First-principles data

crystal & symmetry & method & cell volume per atom [Å³/atom] & measured \\
\hline
Ba3Dy2P4S16 & Pbcn & MS2 & 25.3 & volume = 24.72 Å³/atom (293 K, diffraction) \\
monoclinic Hg1 S8 Sb4 & #15 & HSE06 & 26.3 & volume = 24.64 Å³/atom (diffraction) \\